Computed values

RPBE gives a Zn_Li center in LiMnAs (P4/nmm, #129) (1/8 substitution) a net spin magnetisation per cell of 0.001 Bohr magnetons and a largest atomic spin magnetic moment of 3.507 Bohr magnetons.
Measurements on LiGaO2 (Pna21) find a band gap of 5.6 eV (powder, optical band gap). HSE06@PBE predicts that α-LiGaO2 (R-3m) has a calculated electronic band gap of 5.71 eV.
r²SCAN predicts that a S_Se center in Hg4Te3Se (P-43m, #215) (1/4 substitution) has a substitution energy of 0.20 eV.
rSCAN gives a neutral H interstitial in rutile SnO2 (P42/mnm) (24-atom cell, O-rich) (remark: doubtful: it includes the strain energy of another functional's geometry) an energy of formation of 1.07 eV.
PBE predicts that a Te_Br center in NaCl-type sodium bromide (1/16 substitution) has a net spin magnetisation per cell of 1 Bohr magnetons and a largest atomic spin magnetic moment of 0.323 Bohr magnetons.
r²SCAN+rVV10 gives V substituting for Cr in Li2CrO4 (Cmcm) (25% V) a net spin magnetisation per cell of 1 Bohr magnetons and a largest atomic spin magnetic moment of 0.258 Bohr magnetons.
PBEsol gives the TaNbRu2(110) surface (P4/mmm, #123) (6.4-Å-thick slab) a work function φ of 4.63 eV.
r²SCAN gives the anti-NiAs-type niobium nitride(10-10) surface (5.1-Å-thick slab) (remark: doubtful: it includes the strain energy of another functional's geometry) an E_surf of 2.35 J m⁻².